Calculated properties

Crystal & Symmetry & observed & Theory & E$_{form}$ [eV atom⁻¹] \\
\hline
Y$_2$Ni$_{12}$As$_7$ & P$\bar{6}$, no. 174 & - & r2SCAN+rVV10 & -0.57 \\
cubic perovskite BaCeO$_3$ & - & BaCeO3 (Pnma): formation enthalpy -1690 kJ/mol (298.15 K, solution calorimetry in HCl + KI) & r2SCAN+rVV10 & -3.43 \\